Calculated properties

cubic CoPt₃ (space group #221), under uniaxial strain of +0.5% in the [001] direction by MS-PBEl => average DOS within approximately ±0.2 eV of the Fermi level 1.365 states/eV per atom, average electron speed at the Fermi level 3.267 10⁵ m/s, near-EF spin polarization -49.24 %, maximum spin magnetic moment on a single atom 2.186 μB [observed: unstrained CoPt3 (L1_2 ordered, Pm-3m): ordered moment 1.64 μB (for Co, bulk, chemically ordered, polarized neutron scattering)]
monoclinic ordered Zr₀.₅Ti₀.₅Ag₄ (space group #12) by MS-B86bl => average DOS within approximately ±0.2 eV of the Fermi level 0.482 states/eV per atom
tetragonal YCu₂AlGa (space group #107), P = 10 GPa by r2SCAN meta-GGA => average DOS within approximately ±0.2 eV of the Fermi level 0.456 states/eV per atom
hexagonal Hf₂Rh₂GaAl (space group #187), in the Ti₂Rh₂GaAl lattice by optB88-vdW => average DOS within approximately ±0.2 eV of the Fermi level 0.480 states/eV per atom
ZrTi4Ir (space group C2/m), +2.25% biaxial strain in the (001) plane by DFT-LDA => average DOS within approximately ±0.2 eV of the Fermi level 1.190 states/eV per atom
rhombohedral Mg₄Li₃Ge (space group #166), in the Mg₄Ag₃Ge lattice by r2SCAN meta-GGA => average DOS within approximately ±0.2 eV of the Fermi level 0.301 states/eV per atom
tetragonal VFeGa (space group #107) by r2SCAN+SOC => average DOS within approximately ±0.2 eV of the Fermi level 0.506 states/eV per atom
triclinic Zr₆RuO (space group #2) by SOGGA => average DOS within approximately ±0.2 eV of the Fermi level 0.615 states/eV per atom
tetragonal TaSe₂ (space group #136) by GGA-PBEsol => average DOS within approximately ±0.2 eV of the Fermi level 0.508 states/eV per atom
tetragonal Pt₅GaAs (space group #123) by HSE06 hybrid DFT => average DOS within approximately ±0.2 eV of the Fermi level 0.101 states/eV per atom
cubic CuNb (space group #221) by DFT-LDA => average DOS within approximately ±0.2 eV of the Fermi level 0.656 states/eV per atom, average electron speed at the Fermi level 4.313 10⁵ m/s
Zr2TiGe6 (space group C222) by WC => average DOS within approximately ±0.2 eV of the Fermi level 0.456 states/eV per atom
CoVAl (space group I4mm), on the lattice of CoFeAl by DFT-LDA => average DOS within approximately ±0.2 eV of the Fermi level 0.924 states/eV per atom, average electron speed at the Fermi level 2.524 10⁵ m/s
CrB2 (space group R-3m) by GGA-PBEsol => average DOS within approximately ±0.2 eV of the Fermi level 0.405 states/eV per atom
hexagonal Ti₂CrN (space group #194) by GGA-PBEsol => average DOS within approximately ±0.2 eV of the Fermi level 0.798 states/eV per atom, near-EF spin polarization -23.74 %, maximum spin magnetic moment on a single atom 1.687 μB
tetragonal TaRhCo₂ (space group #123), under biaxial strain of -3% in the (100) plane, other dimensions fixed by revTPSS => average DOS within approximately ±0.2 eV of the Fermi level 0.692 states/eV per atom, average electron speed at the Fermi level 3.490 10⁵ m/s
orthorhombic Ir₂AgRu₄ (space group #44), in the Ni₂AgRu₄ lattice by GGA-PBEsol => average DOS within approximately ±0.2 eV of the Fermi level 0.878 states/eV per atom
hexagonal NiGe (space group #194) by TASK => average DOS within approximately ±0.2 eV of the Fermi level 0.438 states/eV per atom, average electron speed at the Fermi level 7.354 10⁵ m/s
B20 MnSi (space group P213) by PBEsol+SOC => average DOS within approximately ±0.2 eV of the Fermi level 0.688 states/eV per atom, maximum spin magnetic moment on a single atom 1.039 μB, maximum on-site orbital magnetic moment (absolute value) 0.033 μB [observed: ordered moment 0.4 μB (cubic B20, for Mn, 0 K)]
monoclinic Si₂BGe (space group #12), in the Si₂CGe lattice by GGA-PBEsol (remark: doubtful: a label or description may not fit the structure that was computed) => average DOS within approximately ±0.2 eV of the Fermi level 0.427 states/eV per atom
cubic Lu₆Ga₂N (space group #225) by revTPSS => average DOS within approximately ±0.2 eV of the Fermi level 0.817 states/eV per atom
Y3FeIn5 (space group P-62m) by DFT-LDA (remark: not the ground state) => average DOS within approximately ±0.2 eV of the Fermi level 0.895 states/eV per atom, near-EF spin polarization -57.39 %, maximum spin magnetic moment on a single atom 1.236 μB, magnetocrystalline anisotropy per atom (positive favours an easy axis over an easy plane) 0.080 meV per atom, magneto-crystalline anisotropy energy (MAE) per volume (positive values favour an easy axis) 0.581 MJ/m³, M_orb for the most magnetic atomic species 0.169 μB
cubic Laves phase NbCo₂, under uniaxial strain of +3% in the [001] direction, other dimensions fixed by GGA-PBEsol => average DOS within approximately ±0.2 eV of the Fermi level 1.627 states/eV per atom, strain energy per atom 13.00 meV per atom, axial stress under uniaxial loading (tensile positive) 10.88 GPa
hexagonal ordered Ti₀.₅Zr₀.₅N (space group #187) by MS-PBEl => average DOS within approximately ±0.2 eV of the Fermi level 0.284 states/eV per atom, average electron speed at the Fermi level 4.210 10⁵ m/s
monoclinic RhSi (space group #12) by TPSS => average DOS within approximately ±0.2 eV of the Fermi level 0.205 states/eV per atom, average electron speed at the Fermi level 4.132 10⁵ m/s
tetragonal Au₂SnSb (space group #123), under uniaxial strain of +0.8% in the [110] direction by revTPSS => average DOS within approximately ±0.2 eV of the Fermi level 0.443 states/eV per atom, average electron speed at the Fermi level 11.38 10⁵ m/s, strain energy per atom 0.706 meV per atom, axial stress under uniaxial loading (tensile positive) 1.423 GPa
rhombohedral ordered Ge₁.₅Si₁.₅C₂ (space group #160) by DFT-LDA => average DOS within approximately ±0.2 eV of the Fermi level 0.214 states/eV per atom
CuTi4Al5 (space group P4/mmm), +2.25% shear strain between [001] and [110] by GGA-PBEsol => average DOS within approximately ±0.2 eV of the Fermi level 0.743 states/eV per atom, strain energy per atom 2.841 meV per atom, shear stress τ 2.661 GPa
rhombohedral TaNbRuCo₃ (space group #160), under biaxial strain of +2.4% in the (112̄0) plane, other dimensions fixed by GGA-PBEsol => average DOS within approximately ±0.2 eV of the Fermi level 1.520 states/eV per atom, near-EF spin polarization -5.29 %, maximum spin magnetic moment on a single atom 0.418 μB, strain energy per atom 25.33 meV per atom, average in-plane stress (tensile positive) 12.64 GPa
hexagonal CrS (space group #194), under biaxial strain of +2.4% in the (0001) plane, other dimensions fixed by PBEsol+SOC => average DOS within approximately ±0.2 eV of the Fermi level 0.741 states/eV per atom, maximum spin magnetic moment on a single atom 2.493 μB, maximum on-site orbital magnetic moment (absolute value) 0.018 μB [observed: unstrained CrS (monoclinic, C2/c): ordered moment 3.4 μB (for Cr, neutron diffraction)]
orthorhombic Co₃PtCu₂ (space group #38) by DFT-LDA => average DOS within approximately ±0.2 eV of the Fermi level 1.186 states/eV per atom, near-EF spin polarization -66.74 %, maximum spin magnetic moment on a single atom 1.633 μB
tetragonal WFe₃Si₂ (space group #123) by SCAN+rVV10 => average DOS within approximately ±0.2 eV of the Fermi level 0.365 states/eV per atom